Calculated properties

Formula; Space group; lab value; Theory; Minimum direct band gap (evGW0) [eV]
zinc-blende ZnS; -; band gap = 3.68 eV (zinc blende, direct, bulk); evGW0 from r²SCAN; 3.93
tetragonal BeGeN₂; P-4m2; BeGeN2 (Pmc21): band gap = 4.9 eV (powder, diffuse reflectance); evGW0 from r²SCAN; 5.05